1. tetragonal Hg2PoTe (space group P4/mmm), +1% uniaxial deformation along [110]: DFT (LDA) density of states N(E) averaged over approximately EF ± 0.2 eV 0.570 states/eV per atom, Fermi velocity averaged over the Fermi surface 7.770 10⁵ m/s, strain-induced change in total energy 1.089 meV atom⁻¹, axial stress under uniaxial loading (tensile positive) 1.173 GPa
2. orthorhombic CsGaTe2 (space group Ama2): DFT-HSE06 V/N 48.3 Å³/atom [expt.: CsGaTe2 (C2/c): volume 38.40 Å³/atom (diffraction)]
3. orthorhombic Ti2TaAl3 (space group Cmmm): PBEsol+DMFT largest persistent d-electron local moment in the paramagnet 0.206 Bohr magnetons, max. d-shell μ_inst 1.631 Bohr magnetons, quasiparticle mass enhancement 1.173
4. orthorhombic LiZn2ScO4 (space group Aem2): DFT-HSE06 V/N 12.2 Å³/atom
5. tetragonal ScInB2N4 (space group P4/mmm): DFT-r2SCAN calculated E_gap 0.00 eV
6. rhombohedral C3H12InN (space group R3m), at 3 GPa: PBEsol+D3(BJ)+SOC (remark: doubtful) electron effective mass m* 2.12 m_0
7. tetragonal Ni4Ag (space group I4/m): SevenNet-l3i5 (machine-learned potential) V/N 12.2 Å³/atom
8. KCNS (space group Pbcm): DFT-PBEsol ΔEf -0.43 eV atom⁻¹ [expt.: formation enthalpy -203.4 kJ/mol (298 K)]
9. As2Te5 (space group C2/m), +1% biaxial strain in the (100) plane: r²SCAN+D3(BJ) longest Te–X distance (X = first-shell neighbor) 3.001 angstrom
10. hexagonal MgYCu2 (space group P63/mmc), at 20 GPa: DFT-HSE06 density of states N(E) averaged over approximately EF ± 0.2 eV 0.519 states/eV per atom
11. rhombohedral PtZnPb2O6 (space group R3): DFT-r2SCAN calculated E_gap 0.21 eV
12. chalcopyrite AgAlSe2, +1% uniaxial deformation along [001]: DFT-HSE06 lattice constant a 5.983 angstrom, c lattice constant 11.08 angstrom, mass per unit volume 4.903 g cm⁻³, average nearest-neighbor distance ⟨dNN⟩ 2.467 angstrom, shortest Se nearest-neighbour distance 2.399 angstrom, longest Se–X distance (X = first-shell neighbor) 2.672 angstrom [expt.: unstrained AgAlSe2 (I-42d): a = 5.968 Å; unstrained AgAlSe2 (chalcopyrite, I-42d): density 5.07 g/cm³ (X-ray)]
13. trigonal Sb4TeSe3Cl4 (space group P3m1): rVV10 V/N 29.5 Å³/atom
14. tetragonal Mn2CrGa3 (space group P4/mmm): DFT-PBEsol (remark: not the ground state) V/N 12.8 Å³/atom
15. cubic CrCu7 (space group Fm-3m): r²SCAN+rVV10 V/N 11.8 Å³/atom
16. monoclinic HgZn3SSe3 (space group Cm), (001) plane strained biaxially by +1.2%: PET-OMat-S (machine-learned potential) V/N 24.6 Å³/atom